| compound | symmetry | case | observed | theory | remark | top zone-centre optical mode [1/cm] |
|---|---|---|---|---|---|---|
| TiZrPb$_2$O$_6$ | I4mm | - | - | DFT (PBEsol) | without LO-TO splitting | 801 |
| wurtzite GaP | P6$_3$mc | ε$_{biax}$ = -2% in the (10-10) plane | unstrained GaP (F-43m): highest zone-centre phonon = 364.2 cm⁻¹ (far-infrared ellipsometry) | DFT (LDA) | without LO-TO splitting | 397 |